DFT results

Compound; Symmetry; System; Method; Theoretical band-gap energy [eV]; experiment
ZrPtPdMg; F-43m; -; rSCAN; 0.00; -
dolomite-type BaB2SnO6; -; -0.5% biaxial strain in the (0001) plane; HSE; 5.73; -
Al3GaInN5; Imm2; -; HSEsol+SOC; 3.39; -
MgMo2Si2; P4/mbm; -; HISS+SOC; 0.00; -
Cs2MgSiS4; I-42m; -; HSE; 4.48; -
CaB2S4; Cccm; -; HISS+SOC; 3.72; -
NaCaSb; F-43m; -; r2SCAN50; 4.10; -
CuGeF6; P-1; -; r²SCAN; 1.13; -
BaPdCdGa; R3m; -2% uniaxial strain along [0001]; HSE; 0.00; -
Zr3CoAu5Al3; Imm2; -; N12; 0.00; -
α-SnSe; -; -; GW (G0W0@HSE06); 1.16; band gap = 0.8 eV (orthorhombic layered (GeS type), single crystal, 300 K, optical reflectance)
MgY2HfO6; R3; -; DFT-LDA; 4.70; -
ZnVO3; Cmcm; -; GGA-PBEsol; 0.67; -
sphalerite (ZnS); -; -; GW (G0W0@HSE06); 3.90; band gap = 3.6 eV (sphalerite)
ordered Cs0.5Rb0.5HI2; I422; -; PBEsol+D3; 3.80; -
Ag2CuSn; P4/mmm; -; r²SCAN; 0.00; -